rubidium lanthanum iron arsenide RbLaFe₄As₄ (P4/mmm, tetragonal) by r²SCAN → bulk elastic modulus 52 GPa
Cu₃SeBr₂ (Imm2, orthorhombic) by r²SCAN → bulk elastic modulus 52 GPa
zinc molybdenum oxide Zn₂Mo₃O₈ (P6₃mc, hexagonal) by r2SCAN+U → bulk elastic modulus 191 GPa
SbPO₄ (P2₁/m, monoclinic) by r2SCAN+rVV10 → bulk elastic modulus 46 GPa; vs expt.: bulk modulus 36 GPa (monoclinic layered, 300 K, high-pressure powder XRD)
CrTi4N5 (I4/m) by r²SCAN → bulk elastic modulus 283 GPa
barium iridium oxide Ba₃Ir₂O₉ (R3̄m, rhombohedral) by r²SCAN → bulk elastic modulus 104 GPa
Ba4Nb2O9 (P321) by r²SCAN → bulk elastic modulus 80 GPa
Tm₃B₅O₁₂ (Pmna, orthorhombic) by PBEsol → bulk elastic modulus 206 GPa
Li2ZnSiSe4 (I-4) by r2SCAN+rVV10 → bulk elastic modulus 42 GPa
Cd₂SnGeP₄ (I4̄, tetragonal) by r²SCAN → bulk elastic modulus 69 GPa
scandium tungsten carbide Sc₂WC₂ (C2/c, monoclinic) by r²SCAN → bulk elastic modulus 158 GPa
NiSeO₄·H₂O (C2/c, monoclinic) by r2SCAN+U → bulk elastic modulus 60 GPa
ZrMo2O8 (P-31c) by r2SCAN+rVV10 → bulk elastic modulus 35 GPa; vs expt.: bulk modulus 17 GPa (α)
holmium ruthenium silicide HoRuSi (Pnma, orthorhombic) by r²SCAN → bulk elastic modulus 144 GPa
anti-PbCl2-type Cs₂S by r2SCAN+U+rVV10 → bulk elastic modulus 17 GPa; vs expt.: bulk modulus 6.7 GPa
hafnium zirconium oxide Hf₂Zr₂O (Cmce, orthorhombic) by r²SCAN → bulk elastic modulus 135 GPa
TlNb₁₂As₄Te₁₂ (Cm, monoclinic) by r2SCAN+rVV10 → bulk elastic modulus 81 GPa
KNaS (Pnma) by r2SCAN+rVV10 → bulk elastic modulus 29 GPa
Zr2ZnN (Cmcm) by r²SCAN → bulk elastic modulus 150 GPa
magnesium cadmium zinc telluride Mg₂CdZn₂Te₅ (I4̄m2, tetragonal) by r²SCAN → bulk elastic modulus 42 GPa
Ba₆YMn(BO₃)₆ (P1̄, triclinic) by r2SCAN+U → bulk elastic modulus 85 GPa
Nb3SBr4Cl3 (P3m1) by r2SCAN+rVV10 → bulk elastic modulus 34 GPa
AgInGeSe4 (I-4) by r²SCAN → bulk elastic modulus 33 GPa
sodium magnesium fluoride Na₂Mg₃F₈ (Cmcm, orthorhombic) by r2SCAN+rVV10 → bulk elastic modulus 72 GPa